r²SCAN+rVV10 gives GaTaY [P4/nmm] (with the lattice vectors of ScTaGa) a DOS near EF (about ±0.2 eV) of 0.637 states/eV per atom.

DD-r²SCANH predicts that BaHSCl [P63mc] has a theoretical E_gap of 6.2 eV.

r²SCAN+SOC predicts that PtY₂Te [R-3m] has an average volume per atom of 27 Å³/atom.

DFT-r2SCAN gives SnPb₃S₄ [C2/m] ((001) in-plane biaxial strain of -1.5%) a longest Pb bond length in the first coordination shell of 3.013 Å and a lattice strain Δd/d0 of the (001) planes of 1.115 %.

WC predicts that 2H-SiC (under biaxial strain of +2.4% in the (11-20) plane, other dimensions fixed) has a theoretical E_gap of 2.1 eV. Experimentally, unstrained SiC (2H, P63mc) has a band gap of 3.2 eV.

DFT-r2SCAN predicts that NiSi [Fm-3m] has an E_form of 0.1 eV per atom. Measurements on NiSi (Pnma) find a formation enthalpy of -20.6 kcal/mol (298 K).

DFT-PBEsol gives GeS₂ [I-42d] an E_form of -0.3 eV per atom. Experiment gives GeS2 (P21/c) a formation enthalpy of -125 kJ/mol (at 298 K, by fluorine bomb calorimetry).

DFT-HSE06 predicts that AlBAs₂ [P-4m2] (uniaxial strain ∥ [001]: +1.6%) has a theoretical E_gap of 1.3 eV.

SevenNet-0 (machine-learned potential) gives CuNiHfSi₂ [I-4m2] an E_form of -0.6 eV per atom.

TM predicts that ordered CaS₀.₂₅Se₀.₇₅ [P4/mmm] has a theoretical E_gap of 2.2 eV.

HISS predicts that CaC2-type YC₂ ((001) in-plane biaxial strain of -1%) has a DOS near EF (about ±0.2 eV) of 0.213 states/eV per atom, a mean Fermi speed of 10.91 10⁵ m/s, a strain-induced change in total energy of 2.434 meV per atom and an average in-plane normal stress (+ tensile, − compressive) of -2.850 GPa.

DFT-HSE06 gives fergusonite NbLuO₄ an ω_max(Γ) of the simulation cell of 832.4 cm^-1.

DFT-r2SCAN gives Zn₂Ca₂SiGe [C2/m] an average volume per atom of 21 Å³/atom.

optB88-vdW gives ordered ZnSe₀.₅Te₀.₅ [P3m1] (remark: doubtful: it includes the strain energy of another functional's geometry) an E_form of -0.5 eV per atom.

HISS gives HfPtPdZn [I-4m2] a theoretical E_gap of 0.0 eV.

PET-MAD-S 1.6 (machine-learned potential) predicts that HfRu2As2 [I4/mmm] has an average volume per atom of 16 Å³/atom.

DFT-HSE06 gives Ga4AlPAs4 [R3m] (-1.5% biaxial strain in the (0001) plane) (remark: without LO-TO splitting) a top zone-centre optical mode of 445 cm^-1.

Tersoff (force field) predicts that Si7C5 [P31m] has an average volume per atom of 12 Å³/atom.

DFT-PBEsol predicts that InCuSc₂ [P4/mmm] has an elastic-constant Debye temperature TD of 335.2 K.

DFT-HSE06 predicts that Al₄CuNi₂Co [Pmmm] has a theoretical E_gap of 0.0 eV.

HSE06+D3(BJ) predicts that Zr₂PtS₃Se₃ [P3m1] has a C13 of 18.11 GPa, a C33 of 55.39 GPa, a C44 of 23.04 GPa and a polycrystalline Poisson's ratio ν (Hill average) of 0.210.

DFT-PBEsol gives Ta₂Hf₂CN₃ [Pmmm] a lowest zone-center optical phonon frequency (negative if imaginary) of 96.11 cm^-1, an electron-phonon coupling constant λ of 0.894 and a conduction-electron mean free path at 300 K of 3.994 nm.

DFT-HSE06 gives TiNa₂Cs₂Te₄ [C222] (remark: doubtful) a CBM effective mass of 2.32 m0.

DFT-PBEsol predicts that NiCuP2 [P-3m1] (remark: without LO-TO splitting) has a top zone-centre optical mode of 318 cm^-1.

DFT-PBEsol predicts that SnGe₇Si₄ [P3m1] has a VRH shear modulus G of 44.98 GPa, a Young's modulus (Voigt–Reuss–Hill average) of 111.6 GPa, a C11 of 133.9 GPa, a C12 of 44.43 GPa, a C13 of 31.53 GPa and a C33 of 162.8 GPa.

DFT-r2SCAN predicts that HgBaSe₂ [Amm2] (remark: without LO-TO splitting) has a top zone-centre optical mode of 236 cm^-1.

optB86b-vdW predicts that PtCoMn₂ [P4/mmm] has a theoretical E_gap of 0.0 eV.

DFT-PBEsol predicts that TaZrC2 [Pmmn] has an E_form of -0.8 eV per atom.

DFT-r2SCAN predicts that SbTaO₄ [Cmc2₁] has a CBM effective mass of 1.35 m0.

DFT-r2SCAN gives AlSbO₄ [I-4] (remark: doubtful: two programs disagree under PBEsol) a polycrystalline Poisson's ratio ν (Hill average) of 0.218.

DFT-HSE06 predicts that LaLiAuAg [R3m] (on the lattice of LaPdAuAg) has a DOS near EF (about ±0.2 eV) of 0.776 states/eV per atom and a mean Fermi speed of 3.089 10⁵ m/s.

DFT (LDA) predicts that PtHfSSe₃ [Pm] (remark: doubtful: it includes the strain energy of another functional's geometry) has an E_form of -0.8 eV per atom.